Compound  Symmetry  System  Method  Remark  Result  observed
WP  P-6m2  -  PET-OMAD-S (machine-learned potential)  -  elastic constant C44 188.9 GPa; Poisson's ratio (Hill average) 0.283; longitudinal speed of sound in a polycrystal 5.722 km/s; transverse speed of sound in a polycrystal 3.149 km/s; elastic Debye temperature 431.1 K  WP (Pnma): Debye temperature = 472 K (single crystal, calorimetric, low-temperature specific heat)
TiSiO4  Cmmm  -  DFT (LDA)  -  calculated smallest direct gap 1.004 eV  -
Ge3Cl8  P21/c  +1.6% uniaxial strain along [010], other dimensions held  rev-vdW-DF2  -  mean distance to the nearest neighbour 2.372 Å; shortest distance from Ge to its first shell of neighbours 2.283 Å; longest distance from Ge to its first shell of neighbours 2.486 Å  -
sinoite (Si2N2O)  -  uniaxial strain ∥ [010]: +1.2%  PET-OMat-S (machine-learned potential)  -  energy relative to the unstrained cell 1.270 meV/atom; uniaxial stress, positive in tension 2.678 GPa  -
Bi3SbTe6  R3m  -  GFN1-xTB (tight binding)  -  volume 30.2 Å³ per atom  -
TiMo2N3  P-6m2  -  RPBE  doubtful: it includes the strain energy of another functional's geometry  formation energy -0.56 eV per atom  -
zinc-blende CdO  -  biaxially strained by +1.5% in the (001) plane  DFT (LDA)  -  energy relative to the unstrained cell 0.598 meV/atom; mean in-plane stress, positive in tension 0.420 GPa  -
YScGaN3  Imm2  -  PBEsol0  -  calculated band gap 2.64 eV  -
ZrSSe  -  sheet  DFT-PBEsol  doubtful  ionization potential 6.46 eV  -
S  P3221  -  SevenNet-0 (machine-learned potential)  doubtful: it relaxed to a cell whose proportions differ from the given one's by over 8%  lowest optical phonon at the zone centre (negative if imaginary) 19.65 cm⁻¹  -
CaF2-type NiSi2  -  -  DFT (LDA)  -  density of states within about 0.2 eV of the Fermi level 0.283 states/eV per atom; mean Fermi velocity 6.786 10⁵ m/s; shear modulus (Hill average) 56.37 GPa; Young's modulus (Hill average) 151.4 GPa; elastic constant C11 206.5 GPa; elastic constant C12 138.1 GPa  -
LaRhGe3  I4mm  -  MACE-MPA-0 (machine-learned potential)  -  volume 20.3 Å³ per atom  -